DFT results

Crystal; Space group; Method; Result; observed
rhombohedral cadmium carbodiimide (CdCN2); R-3m; DFT (r2SCAN); mean atomic volume 13 Å3/atom; volume 13.10 Å³/atom (diffraction)
L10 AuCu; P4/mmm; OFR2; electronic DOS in a window of about ±0.4 eV centered on the Fermi energy 0.296 states/eV per atom; -